Crystal; Space group; System; Functional; Remark; Result; expt.
monoclinic Co₂PdMn intermetallic; P2₁/m; -; DFT-PBEsol; -; mean bond length between the Mn site and its 12 nearest neighbours 2.483 Å; -
orthorhombic ordered Hf₀.₇₅Zr₀.₂₅O₂; Pmmm; -; DFT-PBEsol; -; E_f -3.59 eV atom⁻¹; -
alpha-LiAlO2; R-3m; +2.4% biaxial strain in the (0001) plane; DFT (LDA); -; "ε∞ (isotropic average) 3.158; zero-frequency electronic refractive index (directional average) 1.777; Δn (ne − no) -0.074"; unstrained LiAlO2 (phase not stated): refractive index = 1.6223 (at 589 nm, middle principal value)
monoclinic WAl₄ intermetallic; Cm; +0.5% uniaxial strain along [001]; DFT-PBEsol; -; atomic volume 15.9 Å3/atom; -
rhombohedral FeNiSi₄ (iron nickel silicide); R3̄m; -; MACE-MPA-0 (machine-learned potential); -; lowest zone-centre optic mode frequency (negative when imaginary) 77.72 cm-1; -
rock-salt TiC; Fm3̄m; -; GFN1-xTB (tight binding); -; atomic volume 9.8 Å3/atom; volume = 10.13 Å³/atom (diffraction)
Bi-II; -; -; DFT-PBE; -; minimum Bi–neighbor distance d_min 3.203 Å; -
hexagonal ordered Si₀.₅Sn₀.₅; P6₃mc; at 6 GPa; CHGNet 0.3.0 (machine-learned potential); -; atomic volume 25.5 Å3/atom; -
monoclinic RuNiGe₂ (ruthenium nickel germanide); P2₁/m; -2.4% biaxial strain in the (001) plane; DFT-PBEsol; -; atomic volume 13.6 Å3/atom; -
trigonal ordered CdS₀.₂₅Se₀.₂₅Te₀.₅; P3m1; -0.75% biaxial strain in the (0001) plane; MACE-MPA-0 (machine-learned potential); -; "total energy per atom referenced to zero strain 0.800 meV atom⁻¹; avg. in-plane stress (+ = tension) -0.530 GPa"; -
Ba3ZrSn2O9; P4/mmm; -; vdW-DF2; -; theoretical Eg^dir 1.656 eV; -
cubic ZnSe; -; -; PET-OMat-S (machine-learned potential); -; atomic volume 23.6 Å3/atom; volume = 22.55 Å³/atom (diffraction)
monoclinic ZnGa₂S₂Se₂; C2; -; DFT-PBEsol; -; E_f -0.68 eV atom⁻¹; -
tetragonal LaNi₂Sn₂ intermetallic; I4/mmm; -; MS2; -; DOS near EF (about ±0.2 eV) 0.774 states/eV per atom; -
monoclinic Sb₄N₃F₃; C2/m; -; PBE+rVV10L; doubtful: the gap is so narrow that the bands may be inverted; hole effective mass (harmonic mean over directions) 0.320 m_e; -
rock-salt ScSe; Fm3̄m; +2.4% uniaxial strain along [111], other dimensions held; WC; without LO-TO splitting; highest phonon wavenumber at q = 0 (without LO–TO splitting) 232 cm-1; -